Calculated properties

| Formula | Symmetry | System | experiment | Method | Calculated E_gap [eV] |
|---|---|---|---|---|---|
| BVS4(100) surface | #82 | slab thickness = 5.1 Å | - | HSE06 hybrid DFT | 1.60 |
| NiCoSi2 | #31 | - | - | r2SCAN meta-GGA | 0.00 |
| LaOI | P4/nmm | sheet, 2 layers | bulk LaOI (P4/nmm): optical gap = 4.82 eV (powder, diffuse reflectance edge) | HSE06@PBE | 5.27 |
| Cu2BaAs2(100) surface | #139 | slab thickness = 6.3 Å | - | rev-vdW-DF2 | 0.00 |
| HfSiO4 | #141 | - | HfSiO4 (amorphous): band gap = 6.0 eV | r2SCANh | 7.12 |
| Ge2Sc2Se2Te3(010) surface | #8 | slab thickness = 5.7 Å | - | DFT (PBE) | 1.16 |
| cotunnite-type BaH2(001) surface | - | slab thickness = 11.6 Å | - | DFT (PBEsol) | 2.40 |
| 2H-ScCuO2 | P63/mmc | (11-20) surface, 6.4 Å film | bulk ScCuO2 (phase not stated): band gap = 3.5 eV | DFT (PBEsol) | 2.31 |